DFT results

We ran r2SCAN+rVV10 on MgCu$_{2}$SiS$_{4}$ (space group Pc, no. 7) and found that its volume is 18.5 Å³/atom. Experiment gives MgCu2SiS4 (Pmn21) a volume of 18.83 Å³/atom (293 K, diffraction).
When Ti$_{4}$Se$_{5}$ (space group I4/m, no. 87) is calculated with MACE-MPA-0 (machine-learned potential), the volume is 18.9 Å³/atom.
We ran SCAN on VTiN (space group P4/nmm, no. 129) and found that its volume is 10.9 Å³/atom.
When NiC$_{2}$N$_{2}$SeS (space group Cm, no. 8) is calculated with rVV10, the volume is 16.8 Å³/atom.
We ran GGA-PBEsol on ordered Ga$_{0.75}$Al$_{0.25}$Sb (space group P-4m2, no. 115) and found that its volume is 28.7 Å³/atom.
When AlGaS$_{2}$Se (space group Cm, no. 8) (+1% (100) biaxial strain) is calculated with PET-OMAD-S (machine-learned potential), the volume is 22.8 Å³/atom.
We ran SevenNet-0 (machine-learned potential) on hexagonal-diamond Ge and found that its volume is 23.8 Å³/atom. As measured, Ge (Fd-3m) has a volume of 22.64 Å³/atom (298 K, diffraction).
We ran PET-OMat-S (machine-learned potential) on YHfAl6 (space group P-6m2) and found that its volume is 18.2 Å³/atom.
When AlCa$_{2}$Si (space group Amm2, no. 38) is calculated with SCAN, the volume is 25.8 Å³/atom.
We ran PET-OMat-S (machine-learned potential) on Be3N2 (space group P63/mmc) and found that its volume is 6.9 Å³/atom. In experiments on Be3N2 (Ia-3), the volume is 6.75 Å³/atom (diffraction).
We ran GGA-PBEsol on ordered Ge$_{0.625}$Sn$_{0.375}$ (space group R3m, no. 160) and found that its volume is 27.2 Å³/atom.
We ran MACE-MPA-0 (machine-learned potential) on wolframite-type MoMgO$_{4}$ (at 2 GPa) and found that its volume is 11.2 Å³/atom. Experimentally, MoMgO4 (C2/m) at ambient pressure has a volume of 13.23 Å³/atom (293 K, diffraction).
When ordered Cd$_{0.5}$Hg$_{0.25}$Zn$_{0.25}$S$_{0.25}$Te$_{0.75}$ (space group Amm2, no. 38) is calculated with GGA-PBEsol, the volume is 30.1 Å³/atom.
When SnPtS4 (space group Imma) is calculated with GGA-PBEsol, the volume is 21.9 Å³/atom.
We ran HSE06 hybrid DFT on YLa$_{3}$O$_{6}$ (space group P3m1, no. 156) and found that its volume is 15.6 Å³/atom.
We ran r2SCAN meta-GGA on lautite (CuAsS) (space group Pnma) and found that its volume is 19.3 Å³/atom. Experimentally, CuAsS (Pnma) has a volume of 19.37 Å³/atom (diffraction).
When TaNi (space group Cmcm) is calculated with r2SCAN meta-GGA, the volume is 14.3 Å³/atom.
When CaAg$_{4}$Sb$_{2}$ (space group R-3m, no. 166) is calculated with r2SCAN meta-GGA, the volume is 22.4 Å³/atom.
When Heusler HfPd2Sn (space group Fm-3m) is calculated with HSE06 hybrid DFT, the volume is 17.6 Å³/atom.
We ran r2SCAN+rVV10 on ordered In$_{0.25}$Ga$_{0.75}$P$_{0.25}$Sb$_{0.75}$ (space group P3m1, no. 156) (-1% strain applied along the [1-100] axis) and found that its volume is 27.6 Å³/atom.
When Pt$_{3}$Co (space group C2/m, no. 12) (+2.4% (001) biaxial strain) is calculated with HSE06 hybrid DFT, the volume is 15.1 Å³/atom. As measured, unstrained Pt3Co (Pm-3m) has a volume of 14.06 Å³/atom (diffraction).
When SrBa$_{2}$O$_{3}$ (space group Cmcm, no. 63) (at 4.5 GPa) is calculated with r2SCAN+D3(BJ)+SOC, the volume is 18.1 Å³/atom.
We ran DFT-LDA on RhV$_{6}$Si (space group Pm-3, no. 200) and found that its volume is 12.6 Å³/atom.
We ran DFT-LDA on CdLi$_{4}$N$_{2}$ (space group R-3m, no. 166) and found that its volume is 10.3 Å³/atom.
When ordered Cs$_{0.5}$Li$_{0.5}$I (space group P4/nmm, no. 129) (+3% strain applied along the [001] axis) is calculated with r2SCAN meta-GGA, the volume is 43.1 Å³/atom.
When MoN$_{2}$F$_{4}$ (space group P-1, no. 2) (at 2 GPa) is calculated with rVV10, the volume is 14.4 Å³/atom.
When Cu$_{3}$KS$_{2}$ (space group P-3m1, no. 164) is calculated with PET-OMAD-S (machine-learned potential), the volume is 22.7 Å³/atom. Experiment gives Cu3KS2 (C2/m) a volume of 18.23 Å³/atom (diffraction).
When Zn$_{3}$SrSi (space group I4mm, no. 107) is calculated with GGA-PBEsol, the volume is 18.7 Å³/atom.
We ran GGA-PBEsol on InSbTe4 (space group C2/m) and found that its volume is 30.0 Å³/atom.
When CaZnSi (space group Cmcm) is calculated with HSE06 hybrid DFT, the volume is 21.4 Å³/atom.
When NiIr$_{3}$ (space group R-3m, no. 166) is calculated with r2SCAN meta-GGA (remark: doubtful), the volume is 13.4 Å³/atom.
When WScO$_{4}$ (space group Cmmm, no. 65) is calculated with PBEsol+U, the volume is 11.6 Å³/atom.